Calculations on BiNbBr8 (C2/m) (-0.75% biaxial strain in the (001) plane) with HSE06@PBE yield a theoretical band-gap energy of 1.5 eV.
Calculations on NaHZnP₂O₇ (P-1, no. 2) with DFT (LDA) yield a theoretical band-gap energy of 4.2 eV.
With PBE0@PBE, we obtain for ordered W₀.₅Mo₀.₅O₃ (Pm, no. 6) (+2.4% uniaxial strain along [010], other dimensions held) a theoretical band-gap energy of 3.6 eV.
With DFT-PBE, we obtain for Ge₂BiSb₃Te₈ (R3m, no. 160) a theoretical band-gap energy of 0.0 eV.
With PBE0@PBE, we obtain for NaCaI3 (Pnma) a theoretical band-gap energy of 5.4 eV.
Calculations on ordered Sc₀.₅Ga₀.₅N (R-3m, no. 166) with optB88-vdW yield a theoretical band-gap energy of 1.5 eV.
With DFT (LDA), we obtain for Sn₂Cd₆Se₇Te (Pm, no. 6) a theoretical band-gap energy of 0.0 eV.
With GW (G0W0 from PBE), we obtain for tetragonal lead(II) titanate (remark: doubtful: the step to a band edge, which was taken from another method's bands, may not hold here) a theoretical band-gap energy of 3.6 eV.
With DFT-PBE, we obtain for MoHfSe₃Te (P3m1, no. 156) (+3% biaxial strain in the (0001) plane) a theoretical band-gap energy of 0.0 eV.
With PBE+D3(BJ), we obtain for GaB₃N₃P (Pmm2, no. 25) a theoretical band-gap energy of 1.4 eV.
With LAK, we obtain for ZrMn4Al8 (I4/mmm) (at 4 GPa) a theoretical band-gap energy of 0.0 eV.
With LDA+U, we obtain for TaLi₂AsO₆ (R-3, no. 148) a theoretical band-gap energy of 2.6 eV.
Calculations on TiAg₂BaSe₄ (I222, no. 23) with DFT-PBE yield a theoretical band-gap energy of 0.3 eV.
As measured, HfO2 (phase not stated) has a band gap of 5.6 eV (approximate, gate dielectric). Calculations on HfO2 (P42/nmc) with DFT-PBE yield a theoretical band-gap energy of 4.8 eV.
Calculations on AlAsO4 (P3121) (-0.8% uniaxial strain along [0001]) with DFT-PBE yield a theoretical band-gap energy of 3.8 eV.
In experiments on MoSSe (P3m1), the band gap is 1.96 eV (film, 1 layer, 13 K, scanning tunnelling spectroscopy). With GW (G0W0 from PBEsol), we obtain for MoSSe (P-6m2, no. 187) (-1.6% uniaxial strain along [1-100]) a theoretical band-gap energy of 1.1 eV.